Mg8Hg4Te7SSe4 [P3m1] by r2SCAN meta-GGA (remark: doubtful: it includes the strain energy of another functional's geometry) → formation energy -0.8 eV/atom
Ti5Ru4Rh [P4/mmm], (110) surface, 8.6 Å film by HSE06 hybrid DFT → density of states within about 0.2 eV of the Fermi level 0.501 states/eV per atom
Mn8Nb2TiZr [P3m1] by MACE-MPA-0 (machine-learned potential) → transverse speed of sound in a polycrystal 2.475 km/s, elastic Debye temperature 350.1 K
Ge4SSe3 [Pm], neutral S vacancy (site 1 of 2), 32-atom cell by HSE06 hybrid DFT → calculated widest gap near the Fermi level 0.875 eV, calculated gap between filled and empty levels 0.875 eV [experimental value: GeS0.25Se0.75 (alloy, Pnma): band gap 1.27 eV (nanostructure, diffuse reflectance)]
LuWN3 [C2/c] by RS-DDH → calculated band gap 3.2 eV
NiTeO2 [P1], neutral O vacancy (site 7 of 8), 32-atom cell by r2SCAN meta-GGA → net spin moment of the cell 0.000 μB, largest spin moment on one atom 1.411 μB
LuAgSn [P63mc] by optB88-vdW → density of states within about 0.2 eV of the Fermi level 0.164 states/eV per atom
NiNaO2 [P21/c], (010) face, 9.0 Å film by HSE06 hybrid DFT → largest spin moment on one atom 1.595 μB
In2Ba3As4 [C2/m], (110) face, 12.5 Å film by r²SCAN+SOC (remark: doubtful: it includes the strain energy of another functional's geometry) → surface energy 0.5 J/m2
Pb3Ca5 [P63/mcm] by vdW-DF3-opt2 (remark: doubtful: it includes the strain energy of another functional's geometry) → formation energy -0.6 eV/atom
FeSn4 [P4/mcc], (101) surface, 8.5 Å film by r2SCAN meta-GGA (remark: doubtful: it includes the strain energy of another functional's geometry) → surface energy 0.4 J/m2
Al4As3Sb [Cm], substitutional S on the As site (site 3 of 4), 1 in 12 by WC (remark: doubtful: it includes the strain energy of another functional's geometry) → substitution energy 0.1 eV
Co2AuAgSn4 [P2/m], neutral Co-on-Sn antisite (next to 2 Ag, 1 Au, 3 Co and 3 Sn), 32-atom cell by r2SCAN meta-GGA (remark: doubtful: the cells may be in different spin or electronic states, so their differences needn't come from the stated change) → density of states within about 0.4 eV of the Fermi level 0.580 states/eV per atom, spin polarisation near the Fermi level -7.06 %, net spin moment of the cell 4.077 μB
Al2Ta3 [P4/mbm], (100) face, 6.9 Å film by HISS+SOC (remark: doubtful: it includes the strain energy of another functional's geometry) → surface energy 3.2 J/m2
beta-cristobalite SiO2 [I-42d] by DFT (PBEsol) → formation energy -2.9 eV/atom [experimental value: SiO2 (alpha quartz, P3121): formation enthalpy -910.7 kJ/mol (single crystal, 298.15 K)]
Sn2Nb2S7Se [P3m1], substitutional Bi on the Nb site (next to 3 S and 3 Se), 1 in 6 by r2SCAN meta-GGA (remark: doubtful: it includes the strain energy of another functional's geometry) → substitution energy 3.0 eV
NiVP [P-62m], substitutional Fe on the Ni site, 1 in 9 by rev-vdW-DF2 (remark: doubtful: it includes the strain energy of another functional's geometry) → substitution energy -0.1 eV
Al2BPAs2 [P3m1], substitutional Zn on the Al site (next to 3 As and 1 P), 1 in 8 by HSE06 hybrid DFT (remark: doubtful: it includes the strain energy of another functional's geometry) → substitution energy 1.2 eV
LiO3 [Imm2], (010) face, 12.4 Å film by HSE06 hybrid DFT → work function 6.7 eV
H2InPO5 [P-1], (001) face, 13.0 Å film by HISS → ionization potential 9.1 eV
NbTiC2 [P4/mmm] by r2SCAN meta-GGA → formation energy -0.9 eV/atom
ZnCdO2 [R3m], substitutional Se on the O site (next to 3 Cd and 1 Zn), 1 in 16 by r2SCAN meta-GGA → lattice constant a 3.397 Å, lattice constant c 34.65 Å, mean distance from the doped site to its 4 nearest neighbours 2.442 Å, change in volume per atom 3.903 %
ZrICl [C2/m], substitutional Br on the Cl site, 5.56% Br by HISS → calculated widest gap near the Fermi level 1.224 eV, calculated gap between filled and empty levels 1.224 eV
Ga5Ni4Ru [P4/mmm], (110) face, 4.2 Å film by r²SCAN+rVV10 → density of states within about 0.2 eV of the Fermi level 0.679 states/eV per atom